potassium iodide (Fm-3m, No. 225), pressure: 4 GPa by SCAN => atomic volume 36.4 Å³ per atom [measured: KI (Fm-3m) at ambient pressure: volume 44.09 Å³/atom (diffraction)]
Sr2HfRuO6 (I4/m, No. 87) by MACE-MPA-0 (machine-learned potential) => atomic volume 13.3 Å³ per atom
Pd2GeBi (Cm, No. 8), uniaxial strain ∥ [100]: +0.5% by GGA-PBE => atomic volume 19.4 Å³ per atom
Zr2TiTaSi8 (P2, No. 3) by MACE-MPA-0 (machine-learned potential) => atomic volume 15.3 Å³ per atom
WC-type molybdenum phosphide by DFT-LDA => atomic volume 14.0 Å³ per atom [measured: volume 14.35 Å³/atom (diffraction)]
Cu2AuBi (F-43m, No. 216) by SCAN => atomic volume 17.5 Å³ per atom
HgPNI2 (Amm2, No. 38) by rev-vdW-DF2 => atomic volume 31.5 Å³ per atom
wurtzite cadmium selenide by PET-OMAD-S (machine-learned potential) => atomic volume 28.2 Å³ per atom [measured: volume 28.05 Å³/atom (diffraction)]
Co3Pt (Pm-3m), at 15 GPa by EAM (force field) => atomic volume 11.1 Å³ per atom
InBNAs (P3m1, No. 156) by rev-vdW-DF2 => atomic volume 14.9 Å³ per atom
YAuAs2 (P4/nmm) by SevenNet-0 (machine-learned potential) => atomic volume 20.7 Å³ per atom
BaTeF6 (Fdd2, No. 43), uniaxial strain ∥ [010]: +2% by GGA-PBEsol => atomic volume 16.0 Å³ per atom [measured: unstrained BaTeF6 (Fdd2): volume 16.11 Å³/atom (diffraction)]